[r2SCAN] TlMgF3 in Pm-3m: ΔE_f = -3.07 eV/atom
[HSE06, with the vacuum from r2SCAN+rVV10] GaOBr in Pmmn, (001) surface: HSE06 E_vac − E_VBM at the most stable surface = 7.51 eV, EA (HSE06) = 3.63 eV
[optB86b-vdW] CdI2-type GeI2 in P-3m1, (0001) surface: surface energy σ = 0.14 J/m^2
[r2SCAN] SrGeTeO6 in P312: mass density = 5.25 g/cm3, signed distance to the hull of all other phases (positive above) = -58 meV/atom, E_coh = 4.75 eV/atom
[r2SCAN] PtGa3 in Cmcm: cell volume per atom = 16.7 Å³/atom
[HSE06] RaCuN in P4_2/mmc: theoretical band gap = 0.00 eV
[BEEF-vdW] SrN2 in I4/mmm: mass density = 4.07 g/cm3, DOS at the Fermi level = 0.53 per eV per atom
[a hydrogen-like model (on r2SCAN's band mass)] Al3SiCN3 in P3m1, point defect Be_Al (remark: a hydrogen-like estimate): acceptor ionization energy ΔE_A from the valence band edge = 0.17 eV, ionisation energy of the defect's deepest level with respect to the closer band edge = 0.17 eV
[PBE] Th4Sn3 in I-43d: cell volume per atom = 31.2 Å³/atom
[r2SCAN+rVV10] ScPS4 in P-1: ΔE_f = -1.09 eV/atom
[HSE06] PbHfO3 in Ima2: theoretical E_g (direct) = 3.83 eV; vs experiment: PbHfO3 (perovskite, Pbam): band gap 3.4 eV (optical measurement)
[r2SCAN+rVV10] Mg3Te2I2 in P-4m2: cell volume per atom = 36.6 Å³/atom
[r2SCAN] NaCuNb2S4 in R-3m: net magnetization = 0.00 μ_B/atom
[r2SCAN+U] BaMn2O3 in Immm, neutral point defect v_O: change in total supercell magnetisation on introducing a vacancy = 0.00 μB
[r2SCAN] LaGeSbO6 in P312: theoretical band gap = 4.45 eV
[r2SCAN] BaIr2Si2 in I4/mmm, (001) surface: surface energy σ = 0.86 J/m^2